Calculated properties

Ga5Se7 (space group R-3, No. 148) / r2SCAN+rVV10 / bulk modulus: 37 GPa
Co2NbSn (space group Fm-3m, No. 225) / r2SCAN meta-GGA / bulk modulus: 188 GPa
SrLaMnAlO6 (space group P4/nmm, No. 129) / r2SCAN+rVV10 / bulk modulus: 204 GPa
Hf2Ti7VN10 (space group Pm, No. 6) / r2SCAN meta-GGA / bulk modulus: 278 GPa
delafossite CuAlO2 (space group R-3m, No. 166) / r2SCAN meta-GGA / bulk modulus: 188 GPa [measured: bulk modulus = 200 GPa (high-pressure X-ray diffraction)]
CaFe2As2 (space group I4/mmm, No. 139) / r2SCAN meta-GGA / bulk modulus: 62 GPa
PdCrO4 (space group C2/c, No. 15) / r2SCAN+U / bulk modulus: 27 GPa
LaY3Ge3 (space group R3c, No. 161) / r2SCAN meta-GGA / bulk modulus: 65 GPa
W3Te4Se2 (space group C2/c) / r2SCAN+rVV10 / bulk modulus: 42 GPa
MnAuS2 (space group P6_3/mmc, No. 194) / r2SCAN meta-GGA / bulk modulus: 72 GPa
Mn2FeCo5Sn2 (space group I4/mmm, No. 139) / r2SCAN meta-GGA / bulk modulus: 116 GPa
LaAuI2 (space group C2/m, No. 12) / r2SCAN+rVV10 / bulk modulus: 25 GPa
Cs2CuNbTe4 (space group Fddd) / r2SCAN meta-GGA / bulk modulus: 14 GPa
KTb3Cu8Si8 (space group P4/mmm, No. 123) / r2SCAN meta-GGA / bulk modulus: 110 GPa
Sc12Co2OsSnSi2 (space group P-6, No. 174) / r2SCAN meta-GGA / bulk modulus: 87 GPa
CuFeMo2O8 (space group C2/c, No. 15) / r2SCAN+U / bulk modulus: 55 GPa